Simulation summary

Crystal; Symmetry; Method; Cell volume per atom [Å³/atom]; experiment
ordered Ga0.75Al0.25P0.75As0.25; R3m, #160; GGA-PBE; 22; -
NaCl-type SnS; -; SevenNet-l3i5 (machine-learned potential); 25; volume = 24.39 Å³/atom (diffraction)
CaZrIn3Sn3; P4mm, #99; SCAN; 24; -
Cs2AgTaS4; Fddd, #70; PET-OMAD-S (machine-learned potential); 31; volume = 32.40 Å³/atom (diffraction)